Simulation summary

Within LAK, Sc<sub>5</sub>InN<sub>6</sub> (P-3m1) (remark: doubtful: it includes the strain energy of another functional's geometry) is found to have a formation energy of -1.7 eV/atom.
Within PET-OMat-S (machine-learned potential), cadmium metaborate (Cccm) ([100] axis strained uniaxially by -0.8%) is found to have an average volume per atom of 10 A^3/atom.
GeSiC3 (R-3m) was studied in optB88-vdW, where its calculated smallest valence-to-conduction band gap at the same k-point equals 0.602 eV.
Experimentally, WSi2 (I4/mmm) has a highest zone-centre phonon of 450 cm⁻¹ (film, Raman scattering). Within HSE06, tungsten silicide (P6<sub>4</sub>22) (using the MnSi<sub>2</sub> cell parameters) (remark: without LO-TO splitting) is found to have a highest-frequency Γ mode without LO–TO splitting of 537 cm-1.
magnesium boronitride (P6<sub>3</sub>/mmc) ([1-100] axis strained uniaxially by -1.5%) was studied in PBEsol (remark: doubtful), where its average high-frequency dielectric constant equals 4.222 and its mean long-wavelength refractive index equals 2.055.
Within HSE12+SOC, BaIrNiAu (R3m) is found to have a N(E) within ~0.2 eV of E<sub>F</sub> of 0.230 states/eV per atom and a mean Fermi speed of 7.226 10⁵ m/s.
Measurements on unstrained MnN (theta-MnN, tetragonally distorted NaCl type, I4/mmm) find an ordered moment of 3.3 μB (for Mn, 300 K, neutron powder diffraction). Within WC, θ-manganese mononitride ((001) in-plane biaxial strain of +0.8%) is found to have a N(E) within ~0.4 eV of E<sub>F</sub> of 0.439 states/eV per atom and a largest single-site spin moment (m<sub>max</sub>) of 3.093 Bohr magnetons.
Within PBEsol, B7P4Sb3 (R3m) is found to have a calculated band gap of 0.0 eV.
Within r2SCAN, Ta9Sn2Pb (C2/m) is found to have a bulk elastic modulus of 186 GPa.
Cu<sub>2</sub>ZnBr<sub>4</sub> (I-42m) was studied in vdW-DF-cx, where its formation energy equals -0.7 eV/atom.
Within PET-OMAD-S (machine-learned potential), InAl<sub>5</sub>As<sub>3</sub>Sb<sub>3</sub> (P3m1) is found to have a lowest optical phonon frequency at Γ (imaginary shown as negative) of 31.49 cm-1.
K<sub>2</sub>BiO<sub>3</sub>F (I4mm) was studied in PBEsol, where its lowest optical phonon frequency at Γ (imaginary shown as negative) equals 97.17 cm-1.
YPdAg<sub>4</sub> (R3m) was studied in PBEsol, where its average volume per atom equals 18 A^3/atom.
Within MS1, NiSe<sub>6</sub>IBr (P1) (remark: doubtful: it includes the strain energy of another functional's geometry) is found to have an excess enthalpy over a mechanical mixture of P-1 NiSe<sub>6</sub>Br<sub>2</sub> and P-1 NiSe<sub>6</sub>I<sub>2</sub> of 0.710 meV per atom.
FePb<sub>2</sub> (Fmmm) was studied in LDA, where its net magnetic moment μ equals 0.0 μ_B/atom.
Within PET-OMAD-S (machine-learned potential), TiZrSnC (P-6m2) is found to have a G<sub>H</sub> of 79.91 GPa, a modulus of elasticity (Hill average) of 198.0 GPa, a C11 of 227.6 GPa, a C12 of 75.98 GPa, a C13 of 73.90 GPa and a C33 of 233.6 GPa.